Calculated properties

wurtzite ZnTe in No. 186 ((0001) biaxial strain, ε = +3%) was studied in PBE+D3(BJ), where its volume equals 29 Å³ per atom. Measurements on unstrained ZnTe (P63mc) find a volume of 27.59 Å³/atom (diffraction).
Within DFT (PBE), Zr3V3C in Fd-3m is found to have a lattice constant a of 12.23 Å.